Compound & Symmetry & Case & Functional & Remark & Result & experiment \\
\hline
Ag3Cu3Ga2 & Pmmm & - & PET-OMat-S (machine-learned potential) & - & lowest zone-center optical phonon frequency (negative if imaginary) 49.90 cm⁻¹ & - \\
In$_3$Te$_4$ & R$\bar{3}$m, #166 & +0.8% uniaxial strain along [1-100] & rVV10 & - & cell volume per atom 32.5 Å³/atom & - \\
TiMnO3 & R3c & -1.6% biaxial strain in the (0001) plane & DFT-r2SCAN & - & magnetization M 0.00 μB/atom & - \\
Pd$_3$GeSe$_5$ & R3, #146 & - & DFT (LDA) & - & average DOS within approximately ±0.2 eV of the Fermi level 0.384 states/eV per atom & - \\
RhAg$_3$Cu$_4$ & P2/m, #10 & +2.4% biaxial strain in the (001) plane & DFT-r2SCAN & - & longest center-to-vertex distance in the Ag coordination polyhedron 2.812 Å; strain component in the direction normal to (001) -2.040 % & - \\
BiSb$_3$S$_3$ & R$\bar{3}$m, #166 & - & optB88-vdW & - & average DOS within approximately ±0.4 eV of the Fermi level 0.099 states/eV per atom & - \\
L21 TaCo$_2$Al & - & - & vdW-DF-cx & - & average DOS within approximately ±0.2 eV of the Fermi level 0.658 states/eV per atom; average Fermi velocity 2.465 10⁵ m/s; spin polarization P close to the Fermi level -0.61 %; largest single-site spin moment (m$_{max}$) 0.823 μ_B & ordered moment 0.75 μB (for Co) \\
C$_6$H$_{11}$AuCl$_2$S$_3$ & P2$_1$2$_1$2$_1$, #19 & - & optB88-vdW & - & electron effective mass m* 1.76 m_0 & - \\
V4Fe5Ge & P4/mmm & - & TPSS & doubtful & magnetization M 0.38 μB/atom & - \\
monoclinic Cs2RbS2Se2Ta & P2, #3 & - & DFT-PBEsol & - & cell volume per atom 36.4 Å³/atom & - \\
WCr$_2$PtC & P4/mmm, #123 & +1% biaxial strain in the (001) plane & AM05 & - & magnetization M 0.00 μB/atom & - \\
Be$_2$Cd$_3$SSe$_4$ & I$\bar{4}$m2, #119 & - & PET-MAD-S 1.6 (machine-learned potential) & - & cell volume per atom 22.9 Å³/atom & - \\
InGa$_2$TeSe$_2$ & P3m1, #156 & at 0.5 GPa & r²SCAN+D3(BJ) & - & theoretical direct band gap 0.532 eV & - \\
Ge$_5$Si$_7$C$_4$ & Pm, #6 & - & DFT-HSE06 & doubtful & theoretical direct band gap 0.456 eV & - \\
LiSn$_2$Cl$_5$ & P1, #1 & - & HSE12 & - & theoretical direct band gap 3.804 eV & - \\
Ti$_5$Se$_6$Te$_4$ & P$\bar{3}$m1, #164 & - & rVV10 & - & lowest zone-center optical phonon frequency (negative if imaginary) 14.47 cm⁻¹ & - \\
InGa$_5$B$_2$P$_8$ & R3m, #160 & -0.8% uniaxial strain along [0001] & DFT-PBEsol & doubtful: the gap is so narrow that the bands may be crossed or inverted & theoretical energy gap 0.02 eV & - \\
BaSb$_3$ & P2$_1$/c, #14 & -1.2% biaxial strain in the (001) plane & PET-MAD-S 1.6 (machine-learned potential) & - & cell volume per atom 36.5 Å³/atom & - \\
Li$_2$CaPbCl$_6$ & R3, #146 & +1.5% uniaxial strain along [0001] & r²SCAN-L & doubtful & harmonic average of the effective mass of holes over crystal directions 2.833 m_0 & - \\
HfNb$_9$ & P4/mmm, #123 & - & TPSS & - & average DOS within approximately ±0.2 eV of the Fermi level 1.571 states/eV per atom & - \\
Ga$_2$B$_2$N$_3$P & R3m, #160 & - & PET-MAD-S 1.6 (machine-learned potential) & doubtful: it includes the strain energy of another functional's geometry & formation enthalpy -0.44 eV/atom & - \\
potassium metaarsenate & Immm, #71 & - & DFT-PBEsol & - & formation enthalpy -1.38 eV/atom & - \\
Pt$_6$Pd$_5$Si & Cmmm, #65 & - & DFT-HSE06 & - & average DOS within approximately ±0.4 eV of the Fermi level 0.804 states/eV per atom & - \\
LaMnPtGe2 & I-4m2 & - & mBEEF & - & average DOS within approximately ±0.4 eV of the Fermi level 0.405 states/eV per atom; largest single-site spin moment (m$_{max}$) 3.873 μ_B & - \\